PET-OMat-S (machine-learned potential) predicts that MoCu3S4 (space group P-43m) has an aggregate compressional wave velocity VP of 4.292 km s⁻¹, a vt (polycrystal) of 2.457 km s⁻¹ and a Debye temperature ΘD from the average sound velocity of 300.3 K.
HSE gives KNbS2 (potassium niobium sulfide) (space group P-6m2) a computed bandgap energy of 1.31 eV.
MACE-MPA-0 (machine-learned potential) gives Cu2CdO4 (copper cadmium oxide) (space group I41/a) (-1.5% biaxial strain in the (001) plane) a V/N of 11.0 A^3/atom.
GGA-PBEsol gives RbAlAsH (space group P63mc) a static dielectric constant of 9.0.
HSE predicts that KTlInTiCl6 (space group R3) (+2% biaxial strain in the (11-20) plane, other dimensions held) has a mean nearest-neighbour (NN) spacing of 2.672 angstrom, a shortest K nearest-neighbour distance of 3.240 angstrom and a longest K bond length in the first coordination shell of 3.306 angstrom.
HSE predicts that LiNi4Sb2 (lithium nickel antimonide) (space group R-3m) has a computed bandgap energy of 0.00 eV.
GGA-PBEsol gives Co8Fe4AlSi3 (space group Pm-3m) (+1.5% biaxial strain in the (001) plane) a density ρ of 7.663 g/cc, a mean nearest-neighbour (NN) spacing of 2.405 angstrom, a shortest Fe nearest-neighbour distance of 2.388 angstrom, a longest Fe bond length in the first coordination shell of 2.436 angstrom and an out-of-plane strain ε⊥ for the (001) orientation of -1.662 %.
vdW-DF2 predicts that intermetallic CdIr2Ga2 (space group P4/mbm) has a computed bandgap energy of 0.00 eV.
HSE gives BiGaAs2 (bismuth gallium arsenide) (space group R3m) (on the lattice of BiSbAs2) a computed bandgap energy of 0.00 eV.
r²SCAN gives KGaGeO4 (space group I-4) (-3% uniaxial strain along [110], other dimensions held) an elastic strain energy of 4.957 meV/atom and a stress along the uniaxial loading direction (positive for tension) of -2.922 GPa.
GGA-PBEsol predicts that ordered In0.75Ga0.25As0.75Sb0.25 (space group Amm2) has a Debye temperature ΘD from the average sound velocity of 238.5 K.
Stillinger-Weber (force field) gives Hg2Cd4S2Te3Se (space group Cm) a V/N of 29.7 A^3/atom.
r²SCAN gives Ir7Sb (iridium antimonide) (space group Fm-3m) a density of states within about 0.2 eV of the Fermi energy of 0.756 states/eV per atom.
r2SCANh predicts that ordered Ge2ZnO2Br1.5Cl0.5 (space group P1) (at 2 GPa) has a computed smallest direct gap of 3.255 eV.
HISS gives Ru2VO6 (ruthenium vanadium oxide) (space group P42/mnm) (on the lattice of Ta2VO6) a computed bandgap energy of 0.00 eV.
HSE gives NaLi2CrF6 (sodium lithium chromium fluoride) (space group R-3) (remark: doubtful) an average electron effective mass of 7.11 mₑ.
r2SCAN+D3(BJ) gives 1T-titanium ditelluride a formation enthalpy of -0.83 eV atom⁻¹. Measurements on it find a formation enthalpy of -50.9 kcal/mol.
GGA-PBEsol gives intermetallic CoNi5Ti (space group I4mm) a density of states within about 0.2 eV of the Fermi energy of 1.403 states/eV per atom, a spin polarization around the Fermi energy of -53.75 % and a largest on-site spin moment of 1.645 Bohr magnetons.
PET-OMat-S (machine-learned potential) gives Cd2CrAl3O8 (space group R-3m) a V/N of 11.1 A^3/atom.
LDA predicts that CrB2 (chromium diboride) (space group Cmmm) (spins up-up-down-down) has a largest on-site spin moment of 0.976 Bohr magnetons. In experiments on CrB2 (P6/mmm), the ordered moment is 0.5 μB (for Cr, in a cycloidal order, by neutron scattering, on a very thin sample).
vdW-DF3-opt2 gives InB3N3P (space group Amm2) a density of states within about 0.2 eV of the Fermi energy of 0.324 states/eV per atom.
MACE-MPA-0 (machine-learned potential) predicts that intermetallic HfAu5Zn4 (space group P4/mmm) has a V/N of 16.8 A^3/atom.
r²SCAN predicts that intermetallic ScMo5 (space group C2/m) has a density of states within about 0.2 eV of the Fermi energy of 0.654 states/eV per atom, a Hill-averaged shear modulus GH of 93.28 GPa, an aggregate Young's modulus Y (VRH) of 243.6 GPa, a Poisson's ratio (Hill) of 0.306, an aggregate compressional wave velocity VP of 6.105 km s⁻¹ and a vt (polycrystal) of 3.230 km s⁻¹.
MACE-MPA-0+D3(BJ) (machine-learned potential) gives Ca3Mg2Cu2P4 (calcium magnesium copper phosphide) (space group P-3m1) a Hill-averaged shear modulus GH of 51.58 GPa, an aggregate Young's modulus Y (VRH) of 126.4 GPa, an elastic stiffness constant C11 of 159.4 GPa, an elastic stiffness constant C12 of 51.94 GPa, an elastic stiffness constant C13 of 42.39 GPa and an elastic stiffness constant C33 of 110.2 GPa.
r2SCAN+SOC predicts that CaLaSe2 (calcium lanthanum selenide) (space group P4/mmm) (-0.75% biaxial strain in the (001) plane) has a density of states within about 0.2 eV of the Fermi energy of 0.340 states/eV per atom, an average vF of 7.125 10⁵ m/s, an elastic strain energy of 1.635 meV/atom and a half-trace of the in-plane stress tensor (compression negative) of -1.298 GPa.
HSE12 predicts that WPt2S3Se3 (space group Cm) has a computed bandgap energy of 0.00 eV.
GLLB-SC gives ScSb3Se4TeS (space group Pm) (at 4.5 GPa) a computed smallest direct gap of 0.660 eV.
vdW-DF2 gives Sc4NiZnAlGa (space group R3m) a density of states within about 0.2 eV of the Fermi energy of 0.684 states/eV per atom.
rev-vdW-DF2 gives TiSn3S8 (titanium tin sulfide) (space group P3m1) (-1% uniaxial strain along [1-100]) a V/N of 22.2 A^3/atom.
PBEsol+DMFT predicts that ZrCo6P4 (zirconium cobalt phosphide) (space group P-6m2) (+2.4% biaxial strain in the (10-10) plane) has a maximum PM-phase persistent d-shell moment of 0.201 Bohr magnetons, a max. d-shell μ_inst of 1.393 Bohr magnetons and a QP mass enhancement of 1.405.
rev-vdW-DF2 gives LaClAt2 (space group R3m) (+2% biaxial strain in the (0001) plane) an orientationally averaged effective hole mass (harmonic average) of 0.481 mₑ, an elastic strain energy of 6.791 meV/atom and a half-trace of the in-plane stress tensor (compression negative) of 1.398 GPa.
r²SCAN gives LiNbRuSi (lithium niobium ruthenium silicide) (space group F-43m) (remark: without LO-TO splitting) a top zone-centre optical mode of 474 cm⁻¹.